| formula | symmetry | theory | remark | volume [Å³/atom] | experiment |
|---|---|---|---|---|---|
| potassium iron oxide (KFeO2) | Fd-3m | PET-OMat-S (machine-learned potential) | not the ground state | 20 | KFeO2 (Pbca): volume = 15.55 Å³/atom (diffraction) |